HSE06 gives Rb3WO3F3 [R3] a calculated smallest direct gap of 6.216 eV.

r2SCAN predicts that Ti3WN2 [#44] has an electron-phonon coupling constant λ of 0.671 and an electrons' mean free path at 300 K of 2.203 nm.

rVV10 predicts that SnIn2S2Te2 [#160] has a volume of 28.1 Å³ per atom.

MACE-MPA-0 (machine-learned potential) gives Ti2Ag [I4/mmm] (-1% uniaxial strain along [100]) a volume of 17.1 Å³ per atom.

MACE-MPA-0 (machine-learned potential) predicts that In2GaAsSb2 [#156] (remark: without LO-TO splitting) has a top optical phonon of 204 cm⁻¹.

GFN1-xTB (tight binding) gives GeSiC2 [R3m] (at 5 GPa) a volume of 11.9 Å³ per atom.

r2SCAN+D3(BJ) gives fcc zinc a volume of 13.9 Å³ per atom. When Zn (P63/mmc) is measured, the volume is 15.21 Å³/atom (diffraction).

r2SCAN predicts that GaAlBAs3 [#156] (at 7.5 GPa) has a lowest optical phonon at the zone centre (negative if imaginary) of 54.93 cm⁻¹, a mean lattice thermal conductivity at 300 K of 37.84 W/(m K), a lattice thermal conductivity across the c axis at 300 K of 42.38 W/(m K), a lattice thermal conductivity along the c axis at 300 K of 28.76 W/(m K) and a mean lattice thermal conductivity at 300 K with a single isotope of each element of 38.55 W/(m K).

PBEsol predicts that CdY2Ag [#123] (+1.2% biaxial strain in the (001) plane) (remark: doubtful: differences from other cells or methods may come from unequal k-meshes, smearings or other settings) has a lowest optical phonon at the zone centre (negative if imaginary) of 76.40 cm⁻¹.

PBEsol predicts that CeHg [Pm-3m] has a density of states within about 0.4 eV of the Fermi level of 4.453 states/eV per atom, a spin polarisation near the Fermi level of 67.90 % and a largest spin moment on one atom of 0.990 μB.

HSE06 gives ordered KLiSe0.5Te0.5 [#99] a volume of 27.2 Å³ per atom.

r2SCAN gives Cs2SnSb2 [#72] a hole mass (harmonic mean over directions) of 0.848 m_e.

PBEsol gives ordered Ti1.5Hf0.5Cu [#123] (on the lattice of Sc3HfCu2) a resistivity times mean free path, ρλ (mean over directions) of 14.25 10⁻¹⁶ Ω m², a resistivity times mean free path, ρλ (in the basal plane) of 11.68 10⁻¹⁶ Ω m² and a resistivity times mean free path, ρλ (along c) of 25.50 10⁻¹⁶ Ω m².

r2SCAN predicts that Co2NiSn4 [#166] has a volume of 17.9 Å³ per atom.

HSE06 gives CsNa2Bi [#59] (-0.5% uniaxial strain along [010]) a volume of 41.4 Å³ per atom.

r2SCAN+D3(BJ) gives LaYO2Se [I4mm] a static permittivity of 25.0.

MACE-MPA-0+D3(BJ) (machine-learned potential) gives RbCaSbCl6 [#149] an elastic constant C44 of 7.84 GPa, a Poisson's ratio (Hill average) of 0.321, a longitudinal speed of sound in a polycrystal of 2.804 km/s, a transverse speed of sound in a polycrystal of 1.441 km/s and an elastic Debye temperature of 148.7 K.

HSE06 gives Sr4GeTeI2 [P2/m] a volume of 39.1 Å³ per atom.

PBEsol gives Ag4SiGeS6 [Cm] a lowest optical phonon at the zone centre (negative if imaginary) of 21.84 cm⁻¹.

PBEsol predicts that Cs2ThPbS4 [#10] has a mean electronic relative permittivity of 5.758 and a long-wavelength refractive index (mean over directions) of 2.400.

CHGNet 0.3.0+D3(BJ) (machine-learned potential) predicts that As2SSe2 [R-3m] has a lowest optical phonon at the zone centre (negative if imaginary) of -119.3 cm⁻¹.

r2SCAN50+SOC predicts that Li3AgCl4 [#160] has a calculated smallest direct gap of 7.182 eV.

LDA gives 1T-vanadium disulfide a density of states within about 0.2 eV of the Fermi level of 0.652 states/eV per atom, a mean Fermi velocity of 3.583 10⁵ m/s and a largest spin moment on one atom of 0.000 μB.

vdW-DF2 gives ordered Hf0.5Ti0.5Se2 [#10] (at 4 GPa) a volume of 23.8 Å³ per atom.

r2SCAN predicts that ordered PbZnS0.5TeSe0.5 [#6] has a lowest optical phonon at the zone centre (negative if imaginary) of 28.71 cm⁻¹.

r2SCAN predicts that Ruddlesden-Popper Ba2ZrO4 (-1% uniaxial strain along [100]) has a volume of 16.9 Å³ per atom. As measured, unstrained Ba2ZrO4 (I4/mmm) has a volume of 17.16 Å³/atom (diffraction).

PBEsol predicts that ordered BaAcO2I0.5Br0.5 [#38] has a mean electronic relative permittivity of 4.232 and a long-wavelength refractive index (mean over directions) of 2.057.

r2SCAN predicts that CaPd3ZnAl [#10] (remark: without LO-TO splitting) has a top optical phonon of 324 cm⁻¹.

N12 gives ordered In0.8Ga0.2As0.6Sb0.4 [#160] (at 6 GPa) (remark: without LO-TO splitting) a top optical phonon of 243 cm⁻¹.

LDA (VWN) predicts that Mo3Co [Pm-3n] (on the lattice of Mo3Al) has a net moment of 0.31 μB per atom.

PBEsol gives YAl2B2N5 [Imm2] a lowest optical phonon at the zone centre (negative if imaginary) of 37.21 cm⁻¹.

HSE06 gives LaInN [P4/nmm] a volume of 27.1 Å³ per atom.